Q: What does HSE06 give for CuAgB2Se4 (I-4, no. 82)?
A: The calculated band gap is 2.66 eV.

Q: What does HSE06 give for TaVO5 (Pmc21) (+3% biaxial strain in the (001) plane)?
A: The calculated band gap is 2.75 eV.

Task: estimate the PBEsol result for cubic Laves phase TiCr2 (at 4 GPa).
Answer: calculated band gap 0.00 eV

Q: What does WC give for Ni3Bi2Te2 (C2/m)?
A: The calculated band gap is 0.00 eV.

Task: estimate the HISS result for Hf5Mo2 (I4/mmm, no. 139).
Answer: calculated band gap 0.00 eV

Task: estimate the HSE06 result for La4Zn2In (R-3m, no. 166).
Answer: calculated band gap 0.00 eV

Task: estimate the r2SCAN+SOC result for ordered ScNbFeSi0.5Ge1.5 (Cm, no. 8) (+1.5% biaxial strain in the (100) plane).
Answer: calculated band gap 0.00 eV

Task: estimate the r²SCAN result for Sr3Ta2O8 (R-3m, no. 166).
Answer: calculated band gap 4.85 eV

Q: What does vdW-DF3-opt1 give for Hf2Ge (I4/mcm, no. 140)?
A: The calculated band gap is 0.00 eV.
In the lab, Hf2Ge (I4/mcm) shows a band gap of 0 eV (metallic, no gap).

Q: What does WC give for Y4PdNi2Zn (R-3m, no. 166)?
A: The calculated band gap is 0.00 eV.

Q: What does PBEsol give for WHfSi3C5 (P3m1)?
A: The calculated band gap is 0.00 eV.

Task: estimate the HSE06+D3(BJ) result for C2H8N4O3 (P21/c, no. 14) (at 1.5 GPa).
Answer: calculated band gap 6.91 eV